Q: What does PBE give for Cl2CsRb (P4/mmm, No. 123)?
A: The cell volume per atom is 35 Å3/atom.

Task: estimate the r²SCAN+D3(BJ) result for Ga2Al3As5 (I-4m2).
Answer: cell volume per atom 23 Å3/atom

Q: What does PET-OMat-S+D3(BJ) (machine-learned potential) give for MoTe4W (Cm, No. 8)?
A: The cell volume per atom is 24 Å3/atom.

Q: What does PET-MAD-S 1.6 (machine-learned potential) give for Bi2SiZn (P3m1, No. 156)?
A: The cell volume per atom is 31 Å3/atom.

Task: estimate the PET-OMAD-S (machine-learned potential) result for AuAgGa4 (Pmn21) (+0.8% biaxial strain in the (010) plane) (remark: doubtful: it relaxed to a cell whose proportions differ from the given one's by over 8%).
Answer: cell volume per atom 17 Å3/atom

Q: What does MACE-MPA-0 (machine-learned potential) give for N2ScY (P3m1, No. 156) (remark: doubtful)?
A: The cell volume per atom is 15 Å3/atom.

Task: estimate the PET-OMAD-S (machine-learned potential) result for Al2CuPt (P-3m1, No. 164).
Answer: cell volume per atom 16 Å3/atom

Q: What does PBEsol give for Mo6PtNi (P4/mmm)?
A: The cell volume per atom is 15 Å3/atom.

Q: What does SevenNet-0 (machine-learned potential) give for CdS3Se3Zn5 (Cm, No. 8)?
A: The cell volume per atom is 23 Å3/atom.

Task: estimate the MACE-MPA-0 (machine-learned potential) result for B4GaTa (Pmmm, No. 47) (remark: doubtful: it relaxed to a cell whose proportions differ from the given one's by over 8%).
Answer: cell volume per atom 9 Å3/atom

Q: What does PBE give for Y2InSn5 (I4/mmm)?
A: The cell volume per atom is 26 Å3/atom.

Q: What does PBE+D3(BJ) give for Al5As4Sb (I-4m2) (+1% biaxial strain in the (001) plane)?
A: The cell volume per atom is 24 Å3/atom.

Task: estimate the PET-OMat-S (machine-learned potential) result for K2TlGaBr6 (Fm-3m).
Answer: cell volume per atom 37 Å3/atom

Q: What does rigid-ion Morse (force field) give for rutile germanium dioxide (P42/mnm, No. 136) (+0.75% uniaxial strain along [110])?
A: The cell volume per atom is 9 Å3/atom.
Experiment gives unstrained GeO2 (P42/mnm) a volume of 9.26 Å³/atom (diffraction).

Task: estimate the PET-OMat-S (machine-learned potential) result for Hg2Cd5S6Te (R3m).
Answer: cell volume per atom 28 Å3/atom

Q: What does PET-OMat-S (machine-learned potential) give for Cs2In2Br3F3 (R3m) (+3.6% biaxial strain in the (0001) plane)?
A: The cell volume per atom is 32 Å3/atom.

Q: What does PBE give for PbZrO3 (Amm2) (+1% biaxial strain in the (001) plane)?
A: The cell volume per atom is 15 Å3/atom.
As measured, unstrained PbZrO3 (Amm2) has a volume of 14.36 Å³/atom (diffraction).

Q: What does PET-MAD-S 1.6 (machine-learned potential) give for D022 vanadium trialuminide (+3.6% biaxial strain in the (001) plane)?
A: The cell volume per atom is 15 Å3/atom.

Q: What does PBEsol give for SSeSn3Te (I4mm, No. 107) (-2% biaxial strain in the (100) plane)?
A: The cell volume per atom is 27 Å3/atom.

Task: estimate the PET-MAD-S 1.6 (machine-learned potential) result for anti-NiAs-type niobium nitride.
Answer: cell volume per atom 11 Å3/atom
Experiment gives it a volume of 10.55 Å³/atom (diffraction).

Task: estimate the rVV10 result for BrCoS (Pmmn, No. 59).
Answer: cell volume per atom 20 Å3/atom

Q: What does PBE+D3(BJ) give for SbOBr (Pnma)?
A: The cell volume per atom is 21 Å3/atom.

Q: What does MEAM (force field) give for MnFeNi6 (P4/mmm) (+2.4% biaxial strain in the (110) plane)?
A: The cell volume per atom is 12 Å3/atom.

Task: estimate the r²SCAN result for Ag3Pt (Pm-3m, No. 221) (+1.5% biaxial strain in the (001) plane).
Answer: cell volume per atom 17 Å3/atom

Task: estimate the PBE result for Ge4Si (Imma) (-2.25% biaxial strain in the (010) plane).
Answer: cell volume per atom 22 Å3/atom

Q: What does rev-vdW-DF2 give for CuGeO2 (P4/nmm, No. 129)?
A: The cell volume per atom is 13 Å3/atom.

Q: What does PBEsol give for Sr3AsCl3 (Pm-3m)?
A: The cell volume per atom is 31 Å3/atom.

Task: estimate the PBEsol result for Hg3PbSeTe3 (P4/mmm, No. 123) (at 4.5 GPa).
Answer: cell volume per atom 26 Å3/atom

Task: estimate the PET-OMat-S+D3(BJ) (machine-learned potential) result for O3PdSr2 (Immm, No. 71) (+1% uniaxial strain along [001]).
Answer: cell volume per atom 15 Å3/atom
Experimentally, unstrained O3PdSr2 (Immm) has a volume of 15.05 Å³/atom (diffraction).

Q: What does r²SCAN give for vacancy-ordered double perovskite Cs2WCl6 (Fm-3m)?
A: The cell volume per atom is 30 Å3/atom.
Experiment gives it a volume of 29.87 Å³/atom (293 K, diffraction).

Q: What does PBE give for InGaAl2O6 (R3) (-0.8% uniaxial strain along [0001])?
A: The cell volume per atom is 10 Å3/atom.

Q: What does PBE give for ErHfNi4 (P-3m1)?
A: The cell volume per atom is 14 Å3/atom.